Calculated properties

* zinc blende SiGe, uniaxial [111] strain of +2%, laterally clamped: GFN1-xTB (tight binding) lowest zone-center optical phonon frequency (negative if imaginary) 312.9 cm⁻¹
* Cs2Pb2Cl3Br3 in P-4m2, at 4 GPa: DFT-HSE06 calculated min. direct gap 1.949 eV; vs measured: CsPbBr1.5Cl1.5 (alloy, Pnma) at ambient pressure: band gap = 2.72 eV
* ScGeSbTe₄ in #67: DFT-PBEsol (remark: doubtful: it includes the strain energy of another functional's geometry) E_f -0.37 eV/atom
* W₃Mo₂ in #12, +1.6% (001) biaxial strain: LAK DOS near EF (about ±0.2 eV) 0.428 states/eV per atom
* clinoenstatite (magnesium metasilicate): DFT-PBE electron effective mass 0.42 m_0
* BiTaO₄ (bismuth orthotantalate) in #65: DFT-PBEsol atomic volume 14.1 Å3/atom; vs measured: BiTaO4 (Pnna): volume = 13.72 Å³/atom (diffraction)
* η-Cu2In in P63/mmc: DFT-PBE atomic volume 15.6 Å3/atom
* 3R-MoSSe in R3m, +2% uniaxial strain along [11-20]: GFN1-xTB (tight binding) E(ε) − E(0) 2.884 meV atom⁻¹, uniaxial normal stress (compression negative) 2.421 GPa
* α-rhombohedral elemental boron, ε_[11̄00] = -1.5%, uniaxial: DFT-PBEsol calculated band gap Eg 1.23 eV; vs measured: unstrained B (phase not stated): band gap = 1.58 eV (300 K)
* K4NiPdAs4 in C2/m: PET-OMat-S (machine-learned potential) atomic volume 28.3 Å3/atom
* 6H-SiC in P63mc, started as P63mc (form 2): DFT-r2SCAN low-frequency dielectric constant 9.9; vs measured: static permittivity = 9.7 (6H, 298 K)
* Al₂PAs in #156: GFN1-xTB (tight binding) atomic volume 21.5 Å3/atom
* Na2TaNbO6 in R3: SevenNet-0 (machine-learned potential) bulk elastic modulus 111 GPa
* FeCoNi₂ in #160, at a pressure of 1.5 GPa: DFT-PBEsol volume change -0.683 %
* NbMoTe₄, 2D form, biaxial in-plane strain ε = -0.5%: DFT-r2SCAN E_vac − EF 4.96 eV
* BiSbS3, sheet: GLLB-SC calculated min. direct gap 2.149 eV
* HfWTi₂O₈ in #44: DFT-PBEsol atomic volume 11.1 Å3/atom
* La₂O₂Se (lanthanum oxyselenide) in #164: TPSS calculated min. direct gap 2.700 eV
* AuCuSn₂ in #44, ε_biax = +3% in the (100) plane, all other strains zero: PET-MAD-S 1.6 (machine-learned potential) E(ε) − E(0) 19.56 meV atom⁻¹, avg. in-plane stress (+ = tension) 4.662 GPa
* PbTiO₃ (lead titanium oxide) in #38: GW (G0W0 from LDA) calculated min. direct gap 3.754 eV
* L12 TiCo₃ in #221, at a pressure of 16 GPa: MEAM (force field) atomic volume 10.9 Å3/atom; vs measured: TiCo3 (Pm-3m) at ambient pressure: volume = 11.80 Å³/atom (diffraction)
* W₃MoSe₈ in #187, ε_[11̄00] = +1.5%, uniaxial: rev-vdW-DF2 atomic volume 20.8 Å3/atom
* ZrWSn2S8 in C2/m: DFT-r2SCAN d_min(Sn–first shell) 2.595 Å, longest Sn bond length in the first coordination shell 2.623 Å
* vacancy-ordered double perovskite rubidium hexabromoplatinate(IV): DFT-PBE ν (Hill average) 0.277, polycrystalline longitudinal sound velocity 1.925 km/s, aggregate shear-wave velocity VS 1.070 km/s, elastic-constant Debye temperature TD 109.0 K